DFT results

r²SCAN run on rhombohedral GaO(OH) (R3m, rhombohedral) finished: crystallographic density Dx = 4.85 g/cm3, energy relative to competing phases = 24 meV per atom, cohesive energy = 4.41 eV/atom [lab value: GaO(OH) (orthorhombic, Pnma): density 5.2 g/cm³]
r2SCAN+U run on triclinic manganese niobium fluoride (MnNbF6) (P-1, triclinic) finished: atomic volume = 15 A^3/atom [lab value: MnNbF6 (R-3): volume 15.07 Å³/atom (4 K, diffraction)]
r2SCAN+U+rVV10 run on MnWI5 (C2221) finished: crystallographic density Dx = 5.54 g/cm3
r²SCAN run on Li7PaO6 (R3) finished: atomic volume = 10 A^3/atom
r²SCAN run on monoclinic rubidium thallium fluoride (Rb3TlF6) (P2_1/c, monoclinic) finished: atomic volume = 21 A^3/atom [lab value: Rb3TlF6 (I4/mmm): volume 20.11 Å³/atom (diffraction)]
r2SCAN+rVV10 run on tetragonal thallium chloride (TlCl2) (P4/nbm, tetragonal) finished: atomic volume = 30 A^3/atom
r²SCAN run on orthorhombic Li7Fe2O2Cl9 (Immm, orthorhombic) finished: magnetic moment = 0.0 μ_B/atom
DD-RSH-CAM run on tetragonal potassium magnesium hydride (K2MgH4) (I4/mmm, tetragonal) finished: theoretical band-gap energy = 6.1 eV
r²SCAN run on LiLa2TaO6 (P21/c) finished: crystallographic density Dx = 7.21 g/cm3, energy relative to competing phases = 3 meV per atom, cohesive energy = 6.84 eV/atom
GGA-PBE run on LiBaNbO4 (P63) finished: magnetic moment = 0.0 μ_B/atom
r²SCAN run on tetragonal titanium aluminum silicide (Ti2Al5Si) (P4/mmm, tetragonal) finished: shear modulus = 101 GPa, Young's modulus E = 236 GPa
GGA-PBE run on trigonal Ti3NbAl2 intermetallic (P-3m1, trigonal) finished: heat of formation = -0.3 eV/atom